Calculated properties

r2SCAN predicts that ScZrY2P2 [Immm] (+0.8% biaxial strain in the (001) plane) has a volume per atom of 21 Å3/atom. SevenNet-0 (machine-learned potential) gives PbCd2ZnSe4 [Pm] (+1.2% biaxial strain in the (001) plane) a volume per atom of 31 Å3/atom. HSE06+D3 predicts that CuC2N3 [Cmcm] has a volume per atom of 14 Å3/atom. PET-OMat-S+D3(BJ) (machine-learned potential) gives BiMg4SbN6 [Cm] a volume per atom of 14 Å3/atom. LC-ωPBE gives In6NP2As3 [P3m1] (-2% biaxial strain in the (0001) plane) a volume per atom of 23 Å3/atom. OFR2 gives dolomite-type MgCdC2O6 a volume per atom of 10 Å3/atom. Experimentally, it has a volume of 10.30 Å³/atom (diffraction). GFN1-xTB (tight binding) predicts that SnGe6Si [P3m1] (at 1.5 GPa) has a volume per atom of 24 Å3/atom. HSE06 gives Al3AgTi2 [Cmmm] (-1.5% biaxial strain in the (010) plane) a volume per atom of 16 Å3/atom. r2SCAN+D4 predicts that ThCaI4Br2 [C2] has a volume per atom of 42 Å3/atom. r2SCAN gives Ge2SiC [P-4m2] (+0.75% uniaxial strain along [110]) a volume per atom of 16 Å3/atom. PET-OMat-S (machine-learned potential) predicts that InAl5Sb6 [P3m1] has a volume per atom of 31 Å3/atom. vdW-DF2 gives PoSe2 [C2/m] a volume per atom of 33 Å3/atom.